First-principles data

| compound | symmetry | functional | remark | result | experimental value |
|---|---|---|---|---|---|
| alpha-Sm | R-3m | HSEsol | - | lattice constant a 3.637 Å; c 26.090 Å | a = 3.621, c = 26.25 Å |
| PtHg2 | P4/mmm | vdW-DF3-opt2 | - | lattice constant a 4.765 Å; c 2.963 Å | a = 4.68, c = 2.91 Å |
| ZnSe (zinc(II) selenide) | - | r2SCAN-L | - | lattice constant a 5.681 Å | a = 5.66 Å (cF8) |
| LiOH | P4/nmm | MS2 | - | lattice constant a 3.514 Å; c 4.336 Å | a = 3.56 Å (PbO type) |
| CaC2-type strontium dicarbide | - | r2SCAN+rVV10 | - | lattice constant a 4.077 Å; c 6.788 Å | a = 4.11, c = 6.68 Å (tetragonal) |
| skutterudite iridium triarsenide | - | PBE0 | - | lattice constant a 8.475 Å | a = 8.469 Å (skutterudite, 298 K) |
| Ta4AlC3 | P63/mmc | B3LYP | - | lattice constant a 3.111 Å; c 24.723 Å | a = 3.09, c = 23.7 Å (β) |
| Bi<sub>2</sub>O<sub>2</sub>Se (bismuth oxyselenide) | I4/mmm | LAK | - | lattice constant a 3.954 Å; c 12.610 Å | a = 3.88, c = 12.16 Å (tetragonal layered) |
| RhSi (rhodium monosilicide) | P2<sub>1</sub>/c | vdW-DF-cx | - | lattice constant a 4.586 Å; unit cell dimension b 4.582 Å; c 5.551 Å; unit-cell angle β 115.95 deg | a = 4.589, b = 4.573, c = 5.524 Å (powder, on the paper's own axes) |
| Rb(H<sub>2</sub>SeO<sub>3</sub>)(HSeO<sub>3</sub>) | P2<sub>1</sub>2<sub>1</sub>2<sub>1</sub> | MS2 | - | lattice constant a 5.961 Å; unit cell dimension b 6.414 Å; c 17.855 Å | a = 5.919, b = 6.252, c = 17.951 Å (diffraction, on the paper's own axes) |
| VCo<sub>3</sub> | P6<sub>3</sub>/mmc | BLYP | - | lattice constant a 5.041 Å; c 12.281 Å | a = 5.032, c = 12.27 Å (diffraction) |
| Fe2Ge3 | P-4c2 | vdW-DF2 | - | lattice constant a 5.737 Å; c 9.457 Å | a = 5.599, c = 8.953 Å (single crystal, 298 K, single-crystal X-ray diffraction) |
| Na2WO4 | Fd-3m | optB88-vdW | - | lattice constant a 9.132 Å | a = 9.13 Å (spinel, 298 K) |
| PdSe (palladium monoselenide) | P4<sub>2</sub>/mbc | MS2 | - | lattice constant a 11.604 Å; c 7.035 Å | a = 11.565, c = 6.998 Å (153 K, diffraction) |
| ThSi2-type barium digermanide | I4<sub>1</sub>/amd | PBE0 | - | lattice constant a 4.807 Å; c 14.612 Å | a = 4.769, c = 14.737 Å (diffraction) |
| argyrodite (Ag<sub>8</sub>GeS<sub>6</sub>) | - | r2SCAN+D4 | - | lattice constant a 15.104 Å; unit cell dimension b 7.421 Å; c 10.545 Å | a = 15.149, b = 7.476, c = 10.589 Å (diffraction, on the paper's own axes) |
| delta′-LiAl<sub>3</sub> | - | rVV10 | - | lattice constant a 4.017 Å | a = 4.01 Å (δ' (L12)) |
| Ru<sub>2</sub>TiGe | Fm-3m | rev-vdW-DF2 | - | lattice constant a 6.049 Å | a = 6.034 Å (polycrystal, 300 K, powder X-ray diffraction) |
| CsBiGeS<sub>4</sub> | P2<sub>1</sub>/c | HSEsol | - | lattice constant a 6.569 Å; unit cell dimension b 6.844 Å; c 19.144 Å; unit-cell angle β 112.52 deg | - |
| Cs<sub>2</sub>Hg<sub>3</sub>S<sub>4</sub> | Ibam | vdW-DF-cx | - | lattice constant a 6.245 Å; unit cell dimension b 11.642 Å; c 14.269 Å | a = 6.278, b = 11.601, c = 14.431 Å (293 K, diffraction, on the paper's own axes) |
| La5Si3 | I4/mcm | r2SCANh | - | lattice constant a 8.035 Å; c 14.002 Å | a = 7.95 Å |
| B2 LuIr | Pm-3m | rev-vdW-DF2 | - | lattice constant a 3.336 Å | a = 3.332 Å (diffraction) |
| Tm<sub>2</sub>CdS<sub>4</sub> | Fd-3m | DFT-PBE | - | lattice constant a 11.178 Å | a = 11.085 Å (spinel) |
| chalcocyanite (copper sulphate) | - | r2SCANh | - | lattice constant a 8.380 Å; unit cell dimension b 6.661 Å; c 4.846 Å | a = 8.39, b = 6.69, c = 4.83 Å (diffraction, on the paper's own axes) |
| Ba2YCu4O8 | Cmmm | r2SCAN+rVV10 | - | lattice constant a 3.849 Å; unit cell dimension b 26.899 Å; c 3.840 Å | a = 3.871, b = 27.231, c = 3.84 Å (295 K, diffraction, on the paper's own axes) |
| B2 RuGa | Pm-3m | revPBE | - | lattice constant a 3.042 Å | a = 3.01 Å (CsCl type) |
| Tl2SeO4 | Pnma | HSEsol | it relaxed far from the starting structure | lattice constant a 8.026 Å; unit cell dimension b 5.787 Å; c 11.332 Å | a = 7.939, b = 6.084, c = 10.965 Å (diffraction, on the paper's own axes) |
| Li<sub>2</sub>ZnGe | F-43m | r2SCAN+D4 | - | lattice constant a 6.075 Å | a = 6.114 Å (diffraction) |
| Sr(OH)2 | Pnma | optB88-vdW | - | lattice constant a 9.866 Å; unit cell dimension b 3.908 Å; c 6.045 Å | - |
| L12-ordered Fe<sub>3</sub>Pt | - | r2SCAN+D3 | - | lattice constant a 3.729 Å | a = 3.75 Å (L1_2) |
| cubic Laves phase LaPt<sub>2</sub> | - | PBE+D3 | - | lattice constant a 7.770 Å | a = 7.755 Å (diffraction) |
| CsB3O5 | P212121 | DFT-PBEsol | - | lattice constant a 5.829 Å; unit cell dimension b 8.404 Å; c 10.015 Å | a = 6.18, b = 8.48, c = 9.17 Å (diffraction, on the paper's own axes) |